First-principles data

Compound	Space group	System	Method	Remark	Result	lab value
zirconium oxide	P42/nmc, No. 137	-	revPBE	-	electron effective mass m* 0.82 m0	-
Te2MoO9	Cmmm	-	SevenNet-0 (machine-learned potential)	-	K0 134 GPa	-
Sc2TaNbO8	P2, No. 3	-	optB88-vdW	doubtful	hole effective mass mh* harmonically averaged over directions 2.495 m0	-
GeSiO4	P321, No. 150	-	PBEsol	-	average volume per atom 16.8 A^3/atom	-
Hf8Mo4CN3	P-3m1, No. 164	-	PBEsol	-	average volume per atom 15.2 A^3/atom	-
Cs2InBiBrCl5	I4mm, No. 107	-	PBE+D3(BJ)	-	calculated band gap Eg 1.36 eV	-
hafnium titanate	I-4m2, No. 119	-	SevenNet-l3i5 (machine-learned potential)	-	average volume per atom 13.0 A^3/atom	-
6H-carborundum	P63mc, No. 186	initial structure: P63mc	MEAM (force field)	-	GH 135.0 GPa; E_VRH 338.6 GPa; single-crystal elastic constant C11 431.5 GPa; single-crystal elastic constant C12 173.2 GPa; single-crystal elastic constant C13 86.35 GPa; single-crystal elastic constant C33 512.0 GPa	shear modulus 183 GPa (α (mainly 6H), ceramic, pressureless sintered with B, residual graphite, density 3.163 g/cm3, ultrasonic wave speeds), Young's modulus 410 GPa (α (mainly 6H), ceramic, 99.3% dense, sintered with 3700 ppm B, minor graphite), C11 501 GPa (6-layer polytype, single crystal, 300 K), C12 111 GPa (6-layer polytype, single crystal, 300 K), C13 52 GPa (6H), C33 553 GPa (6H)
VMn	Pm-3m	-	PBEsol	-	crystallographic density Dx 7.700 g/cm3; mean nearest-neighbor separation 2.457 Å; a-axis lattice constant 2.837 Å; average nearest-neighbor distance at the 8-coordinate Mn site 2.457 Å	a = 2.9 Å (diffraction)
SnGeSi14	P-42m, No. 111	-	PBEsol	doubtful: the gap is so narrow that the bands may be inverted	hole effective mass mh* harmonically averaged over directions 0.217 m0	-
Zr2Nb3N5	R-3m, No. 166	-	PBE	-	heat of formation -1.27 eV per atom	-
Pd5CaSe	P4/mmm, No. 123	-	PBE	doubtful: it includes the strain energy of another functional's geometry	heat of formation -0.39 eV per atom	-
Fe2ZrSi2	I4/mmm, No. 139	-	LAK	-	N(E) within ~0.2 eV of EF 0.525 states/eV per atom	-
GeZr2O6	C222, No. 21	-	PBE	doubtful	hole effective mass mh* harmonically averaged over directions 3.263 m0	-
PbSeO4	C2/c	-	revPBE	-	average volume per atom 17.6 A^3/atom	PbSeO4 (Pnma): volume 14.37 Å³/atom (diffraction)
Sc2GaAlO6	R3, No. 146	-	r2SCAN	-	average volume per atom 10.4 A^3/atom	-